Calculated properties

formula, symmetry, case, theory, remark, result, experimental value
InAl₅P₆, #157, -, PBE+D3(BJ), -, calculated band gap 1.84 eV, -
C₅SnN₈, #82, at 3 gigapascals, PBEsol, -, atomic volume 8.5 Å³/atom, -
CoNiB₂, #123, -, PBE, -, c-axis Drude plasma frequency 5.446 eV; (ρλ)_avg over directions 7.508 10⁻¹⁶ Ω m²; in-plane ρ0 × λ (⊥ c) 6.744 10⁻¹⁶ Ω m²; ρλ product along [001] 9.708 10⁻¹⁶ Ω m², -
W2Mo5N7, P-6m2, -, PBE, -, atomic volume 10.3 Å³/atom, -
CaGa2, P63/mmc, +2% biaxial strain in the (0001) plane, PET-OMat-S (machine-learned potential), -, atomic volume 22.1 Å³/atom, -
CoNiSi₄, #166, under biaxial strain of -1% in the (0001) plane, r²SCAN, -, out-of-plane strain normal to (0001) 0.569 %, -
Hf2Ta5C7, I4/mmm, +1% uniaxial strain along [110], PBE, -, atomic volume 11.6 Å³/atom, -
wurtzite InN, P63mc, -, CHGNet 0.3.0 (machine-learned potential), -, modulus of rigidity (Hill average) 29.68 GPa; VRH Young's modulus 80.57 GPa; elastic constant C11 142.8 GPa; elastic constant C12 74.76 GPa; elastic constant C13 66.97 GPa; elastic constant C33 142.7 GPa, "C12 104 GPa (298 K); InN (P63mc): C11 225 GPa (film, grazing-incidence inelastic x-ray scattering), C13 108 GPa (film, grazing-incidence inelastic x-ray scattering), C33 265 GPa (film, grazing-incidence inelastic x-ray scattering)"
WMoS4, P-3m1, -, PBE+D3(BJ), -, atomic volume 17.4 Å³/atom, -
TiSnS₄, -, "two-dimensional (2D) nanosheet, biaxial strain ε∥ = +2%", PBE, -, IP 6.55 eV, -
SnSi₂Ge₃, #119, -, PBE, doubtful: the gap is so narrow that the bands may be inverted, conduction-band effective mass 0.13 m₀, -
Ti5SiN8, I-4, +1% uniaxial strain along [100], GFN1-xTB (tight binding), -, atomic volume 10.6 Å³/atom, -
ZnSiN₂ (zinc silicon nitride), #14, under biaxial strain of -1% in the (001) plane, SevenNet-l3i5 (machine-learned potential), -, atomic volume 11.0 Å³/atom, -
VReS₄, #187, under biaxial strain of +3% in the (0001) plane, PBE, -, calculated band gap 0.00 eV, -
RbLiTa₂O₆, #155, -, MACE-MPA-0 (machine-learned potential), -, atomic volume 12.8 Å³/atom, -
Sn₂InN, #194, -, PBEsol, -, formation energy from the elements 0.21 eV/atom, -
InTaO₄ (indium tantalate), #65, -, PBE, -, theoretical density 7.822 g/cm^3; average nearest-neighbour interatomic distance 2.021 Å; cell parameter a 6.817 Å; lattice parameter b 7.090 Å; lattice parameter c 3.161 Å; mean Ta-site bond distance (CN = 6) 2.013 Å, -
Cu₃Al₅, #6, "-3.6% biaxial strain in (001), no Poisson relaxation", PBE, -, DOS near EF (about ±0.2 eV) 0.281 states/eV per atom; strain energy Es 31.59 meV/atom; average in-plane stress (σxx + σyy)/2 (tensile > 0) -10.66 GPa, -
Ba3HfTi2O9, P4mm, -, PBE, -, conduction-band effective mass 0.68 m₀, -
Zr₂Mo₂InTe₈, #44, under biaxial strain of +0.5% in the (001) plane, PBE, -, longest Mo bond length in the first coordination shell 3.289 Å; out-of-plane strain normal to (001) -0.443 %, -
AuCuCl2, P3m1, -, PET-OMat-S (machine-learned potential), -, formation energy from the elements -0.27 eV/atom, -
InGaAlAs₃, #44, under biaxial strain of -1.5% in the (100) plane, PET-OMAD-S (machine-learned potential), -, atomic volume 24.1 Å³/atom, -
B1 lanthanum phosphide, -, "+3% biaxial strain in (001), no Poisson relaxation", PBE, -, strain energy Es 26.37 meV/atom; average in-plane stress (σxx + σyy)/2 (tensile > 0) 4.697 GPa, -
WO₃ (tungsten trioxide), #63, uniaxial strain ε = -3% along [100], PBE, doubtful, hole conductivity effective mass (directional harmonic mean) 1.657 m₀, -